Formula  Space group  Case  Method  Remark  Result  experiment
monoclinic Tl2Sn2S5  #15  -  HSE  -  calculated direct gap Eg^dir 2.20 eV  band gap = 1.17 eV
NbMoS4  P-6m2  -  r2SCAN, from the optical spectrum  -  intraband plasma frequency 2.28 eV  -
Ba4Mn3O10  Cmce  -  r2SCAN+U  -  cell volume per atom 14.1 Å^3/atom  -
kagome Fe3Sn2  R-3m  -  r²SCAN  -  magnetization M 1.46 μB per atom  net moment = 1.18 μB/atom (roughly, at 5 K)
monoclinic Cs2SiSe4 (001)  #12  -  r²SCAN  -  E_surf 0.15 J m⁻²  -
orthorhombic CaY2Ge4O12 (041)  #67  -  r²SCAN  -  E_surf 1.26 J m⁻²  -
HgCd2S3  Cmc21  (100) surface  r²SCAN  -  E_surf 0.32 J m⁻²  -
orthorhombic CaSnN2 (010)  #33  -  r²SCAN  may be polar  E_surf 1.34 J m⁻²  -